Computed values

TiRuFeGe (F-43m)
functional: MACE-MPA-0 (machine-learned potential)
volume per atom: 13 Å^3/atom

AgCu2GaS4 (silver copper gallium sulfide) (Pmn2_1, No. 31), -1% uniaxial deformation along [001]
functional: r²SCAN
volume per atom: 19 Å^3/atom

PSb3Ti (Pm, No. 6), +3% uniaxial deformation along [010]
functional: HSE
volume per atom: 24 Å^3/atom

BCl5H3NSiSn (P2_1/m, No. 11)
functional: r2SCAN+rVV10
volume per atom: 21 Å^3/atom

magnesium hexafluorotitanate (MgTiF6) (P-31c, No. 163), +1.5% uniaxial deformation along [0001]
functional: GGA-PBEsol
volume per atom: 13 Å^3/atom

Zn5Mn2Sb (I4mm)
functional: r²SCAN
remark: not the ground state
volume per atom: 16 Å^3/atom

Al2GeP4Sn (Amm2, No. 38), Amm2 ordering, 0% unlike pairs
functional: r²SCAN
volume per atom: 21 Å^3/atom

Ta9Ir intermetallic (C2/m, No. 12)
functional: r²SCAN
volume per atom: 18 Å^3/atom

TiIr2 intermetallic (I4_1/amd, No. 141)
functional: SevenNet-l3i5 (machine-learned potential)
volume per atom: 15 Å^3/atom

AgBiS (silver bismuth sulfide) (P1, No. 1)
functional: r2SCAN+D3(BJ)-ATM
volume per atom: 26 Å^3/atom

zinc telluride (ZnTe) (P6_3/mmc, No. 194)
functional: AM05
volume per atom: 23 Å^3/atom
lab value: ZnTe (F-43m): volume = 28.22 Å³/atom (diffraction)

ε-indium monoselenide, +3.6% uniaxial deformation along [11-20]
functional: rev-vdW-DF2
volume per atom: 30 Å^3/atom

Co3Ni intermetallic (I4/mmm, No. 139)
functional: SevenNet-0 (machine-learned potential)
volume per atom: 11 Å^3/atom

V2CrFe (Fm-3m)
functional: HSE
volume per atom: 12 Å^3/atom

In3Ga2P5 (indium gallium phosphide) (R-3m, No. 166)
functional: MACE-MPA-0 (machine-learned potential)
volume per atom: 19 Å^3/atom

Al2SSe2 (Cc, No. 9), +0.5% uniaxial deformation along [001]
functional: HSE
volume per atom: 24 Å^3/atom